| Formula | Space group | System | Functional | Remark | Result | experimental value |
|---|---|---|---|---|---|---|
| Zr2Ti3N5 | I4/mmm | -1.5% biaxial strain in the (001) plane | PET-MAD-S 1.6 (machine-learned potential) | - | energy difference ΔE with respect to the unstrained lattice 9.152 meV atom⁻¹; average in-plane stress (σ$_{xx}$ + σ$_{yy}$)/2 (tensile > 0) -9.445 GPa | - |
| Na4MnCu3F12 | Im-3m | - | PBE+U | - | heat of formation -2.43 eV/atom | - |
| tantalum tungsten selenide TaWSe$_{4}$ | - | two-dimensional (2D) nanosheet, same cell size and shape as TaWS$_{4}$ | DFT-PBE | - | electron work function 5.27 eV | - |
| gray As | R-3m | - | PET-OMAD-S (machine-learned potential) | without LO-TO splitting | highest Γ-point phonon frequency 232 cm-1 | highest zone-centre phonon = 255.7 cm⁻¹ (single crystal, Raman scattering at room temperature) |
| ε-cobalt monosilicide | - | ε$_{biax}$ = -3% in the (001) plane | WC | - | energy difference ΔE with respect to the unstrained lattice 27.50 meV atom⁻¹ | - |
| Tl2CdSnTe4 | I-42m | - | PET-MAD-S 1.6 (machine-learned potential) | - | cell volume per atom 33.9 Å³/atom | volume = 32.02 Å³/atom (175 K, diffraction) |
| niobium molybdenum nitride NbMoN$_{2}$ | P$\bar{3}$m1 | - | MACE-MPA-0 (machine-learned potential) | - | minimum optical phonon frequency ω$_{min}$ at the Γ point (imaginary modes negative) -86.83 cm-1 | - |
| scandium gold germanide ScAuGe | P6$_{3}$mc | - | DFT-r2SCAN | doubtful: the average over energy may be far from the value at the Fermi level itself, and can even change the other way | mean density of states in a window of roughly ±0.2 eV centred on E$_{F}$ 0.308 states/eV per atom | - |
| Ti3Pb3S2O2 | C2 | - | DFT-PBE | - | net magnetization 0.11 μB per atom | - |
| scandium barium tin oxide Sc$_{2}$BaSnO$_{6}$ | R3 | - | DFT-PBE | - | cell volume per atom 13.8 Å³/atom | - |
| lanthanum silver titanium oxide LaAgTi$_{2}$O$_{6}$ | P4/mmm | (001) plane strained biaxially by +3.6%, remaining dimensions unchanged | PBEsol+U | doubtful | average electron effective mass 0.75 m₀ | - |
| SnGeSe$_{2}$ | - | two-dimensional (2D) nanosheet | DFT-PBE | doubtful | electron affinity χ 3.71 eV | - |